Mg15 O32 Sc1 Si7 Tl1 in No. 8 by r2SCAN0 → computed energy gap 6.53 eV
Ba1 C2 Si4 Th1 W4 in No. 123 by r²SCAN → V/N 16.8 Å3/atom
Al1 Ca2 O7 P1 Zn1 in No. 4 by r²SCAN → ρ 3.38 g/cm^3, formation energy ΔEcp relative to the most competing phases 74 meV atom⁻¹, cohesive energy per atom 5.57 eV per atom
Al₂O₃ (aluminium oxide) in No. 164, spin polarization neglected by r2SCAN+rVV10 → E_form -3.12 eV per atom; vs expt.: Al2O3 (phase not stated): formation enthalpy = -1676 kJ/mol (298.15 K)
SnS in P213, (100) surface by r2SCAN+rVV10 → VBM depth below vacuum 4.87 eV; vs expt.: SnS (orthorhombic (GeS-type, Pnma)): ionisation energy = 4.87 eV ((100) face, XPS secondary cut-off)
CuHgZnAlTe4 in I-4, (101) surface by r2SCAN+rVV10 (remark: may be polar) → E_surf 0.56 J m-2
Cu3 Ga3 P8 S4 Si5 in No. 82 by HSE06 with spin-orbit coupling where it matters, at 300 K → valence-band DOS effective mass md* from HSE06 2.49 mₑ
Mn3Fe3OsN7 in R3, (21-31) surface, slab: large by r²SCAN → DFT-r2SCAN adsorption energy of atomic oxygen 0.18 eV
TaS₂ (tantalum(IV) sulfide) in No. 194 by r²SCAN → G 25 GPa, Young's modulus 61 GPa
Cl1 H1 O1 Zn1 in No. 61 by r2SCAN+rVV10 → ρ 3.68 g/cm^3, formation energy ΔEcp relative to the most competing phases -23 meV atom⁻¹, cohesive energy per atom 3.44 eV per atom
Lu1 N3 W1 in No. 15 by LDA → G 48 GPa, Young's modulus 119 GPa
Al3 Cd1 Sb3 Se1 in No. 160 by DD-r2SCANH with spin-orbit coupling → excess of the smallest direct bandgap over the fundamental bandgap at the DD-r2SCANH level 0.12 eV
Ni2 Ti1 Zr2 in No. 58, (221) surface, spin polarization neglected by r²SCAN → WF 3.95 eV
Al1 Se4 Ti2 in No. 12 by r2SCAN+rVV10 → G 44 GPa, Young's modulus 111 GPa
Al1 Mn9 in No. 83 by r²SCAN → bulk modulus B 80 GPa
Sb7 Te1 in No. 166, (101̄7) surface by r2SCAN+rVV10 → E_surf 0.40 J m-2